formula & symmetry & case & experiment & method & remark & result \\
\hline
Mo4W3 & Fmmm & -1.6% biaxial strain in the (001) plane & - & DFT-PBE & - & electronic density of states near the Fermi level (within about 0.2 eV) 0.570 states/eV per atom; energy difference ΔE with respect to the unstrained lattice 12.95 meV/atom; average of the two in-plane principal stresses (tension taken as positive) -8.204 GPa \\
N2SSn2 & P6_3/mmc & - & - & RPBE & - & min. optical phonon freq. at Γ (imag. as negative) -53.83 cm^-1 \\
Ga3Y & Pm-3m & - & - & PET-OMat-S (machine-learned potential) & - & atomic volume 19.8 Å^3/atom \\
beta-GaS & P6_3/mmc & +4.5% biaxial strain in the (0001) plane, other dimensions held & - & PBE+D3(BJ) & - & min. optical phonon freq. at Γ (imag. as negative) 21.61 cm^-1 \\
ordered PbSn2S1.5Se1.5 & P2/m & +1.6% biaxial strain in the (001) plane & - & DFT-PBEsol & - & unit cell dimension a 7.352 Å; b lattice parameter 4.243 Å; c-axis length 10.04 Å; D_calc 6.481 g/cm3; average nearest-neighbour interatomic distance 2.955 Å; shortest Sn–neighbor distance in the first coordination shell 2.941 Å \\
GaTe & - & two-dimensional structure, -0.75% uniaxial strain along a shortest lattice vector & - & SevenNet-0 (machine-learned potential) & - & energy difference ΔE with respect to the unstrained lattice 0.317 meV/atom; 2D uniaxial stress σ (positive in tension) -0.364 N/m \\
Co2Cs2MnO4 & Cc & - & - & PBE+U & - & atomic volume 17.7 Å^3/atom \\
AlGaNP & P3m1 & +1.2% uniaxial strain along [11-20] & - & DFT-PBEsol & - & min. optical phonon freq. at Γ (imag. as negative) 108.3 cm^-1 \\
As3HgZn4 & P4/mmm & - & - & optB88-vdW & - & incompressibility 28 GPa \\
Mg3Pd3As4 & P-43m & +1.6% uniaxial strain along [111] & - & DFT-r2SCAN & - & calculated E_gap 0.00 eV \\
Mg3Au & P63/mmc & -0.8% biaxial strain in the (0001) plane & - & DFT-PBE & - & electronic density of states near the Fermi level (within about 0.2 eV) 0.302 states/eV per atom; energy difference ΔE with respect to the unstrained lattice 1.176 meV/atom; average of the two in-plane principal stresses (tension taken as positive) -1.159 GPa \\
ordered Sn0.2Si0.8C & P3m1 & - & - & PET-OMAD-S (machine-learned potential) & - & incompressibility 192 GPa \\
Ge2IrNi3Si2 & Pm & - & - & DFT-PBEsol & - & unit cell dimension a 5.267 Å; b lattice parameter 3.412 Å; c-axis length 5.845 Å; D_calc 9.008 g/cm3; average nearest-neighbour interatomic distance 2.330 Å; β (conventional cell) 90.37 degrees \\
SiO2 & P6222 & - & - & BKS (force field) & - & ΔE (vs. C2/c phase) 58.44 meV/atom \\
Hf3S8V & P-3m1 & +2% biaxial strain in the (0001) plane, other dimensions held & - & DFT (LDA) & - & magnetic moment per atom 0.08 μB per atom \\
ordered CdSe0.25S0.25Te0.5 & Pm & - & - & DFT-r2SCAN & - & heat of formation -0.63 eV per atom \\
HfN3TiZr & Imm2 & +1.6% uniaxial strain along [100], other dimensions held & - & DFT-r2SCAN & - & electronic density of states near the Fermi level (within about 0.2 eV) 0.391 states/eV per atom; energy difference ΔE with respect to the unstrained lattice 4.190 meV/atom; σ (uniaxial, tension positive) 7.388 GPa \\
CN3Nb2Ta2 & Cm & +3% uniaxial strain along [100], other dimensions held & - & DFT-r2SCAN & - & electronic density of states near the Fermi level (within about 0.2 eV) 0.312 states/eV per atom; energy difference ΔE with respect to the unstrained lattice 12.98 meV/atom; σ (uniaxial, tension positive) 12.46 GPa \\
HfVO4 & Cmmm & - & - & DFT-PBE & - & D_calc 7.134 g/cm3; average nearest-neighbour interatomic distance 1.971 Å; unit cell dimension a 6.574 Å; b lattice parameter 6.658 Å; c-axis length 3.121 Å; mean distance d_avg of the 6 nearest atoms from the Hf site 2.080 Å \\
orthorhombic GeS & Pnma & - & formation enthalpy = -69 kJ/mol (298 K) & optB88-vdW & - & heat of formation -0.48 eV per atom \\
GaAl2P3 & P3m1 & - & - & GW (G₀W₀@LDA) & - & calculated lowest direct band-gap energy E_dir 2.962 eV \\
MgCd2SSe2 & Imm2 & -1.2% biaxial strain in the (001) plane & - & DFT-PBE & - & calculated E_gap 1.18 eV \\
ordered GaP0.5As0.5 & Pm & -1.2% biaxial strain in the (010) plane & unstrained GaP0.5As0.5 (alloy, F-43m): band gap = 2.0 eV (300 K) & GW (G₀W₀@PBE) & - & calculated E_gap 1.58 eV \\
HfSnCl8 & P2 & - & - & DFT (LDA) & doubtful & average electron effective mass 2.83 m_e \\
CrO9Rb2Sn3 & P6_3/mmc & - & - & PBE+U & - & magnetic moment per atom 0.13 μB per atom \\
MoTe4V & P2/m & - & - & DFT-PBEsol & - & atomic volume 24.9 Å^3/atom \\
MgInCH & P4/mmm & - & - & DFT-PBE & - & min. optical phonon freq. at Γ (imag. as negative) -105.3 cm^-1 \\
Au2Ba3 & R-3 & - & - & r2SCAN+SOC & - & electronic density of states near the Fermi level (within about 0.4 eV) 0.825 states/eV per atom \\
Si2Sn & I4/mmm & - & - & DFT (LDA) & doubtful: it includes the strain energy of another functional's geometry & heat of formation 0.35 eV per atom \\
AuC2FeO6 & R-3 & - & - & DFT (LDA) & not the ground state & unit cell dimension a 4.765 Å; c-axis length 15.43 Å; D_calc 6.122 g/cm3; average nearest-neighbour interatomic distance 1.467 Å \\
ordered Sc0.5Ga0.5N & P3m1 & - & - & DFT-PBE & - & min. optical phonon freq. at Γ (imag. as negative) 144.5 cm^-1 \\
FeNbO3 & Cmcm & - & - & PBE+U & - & magnetic moment per atom 0.67 μB per atom \\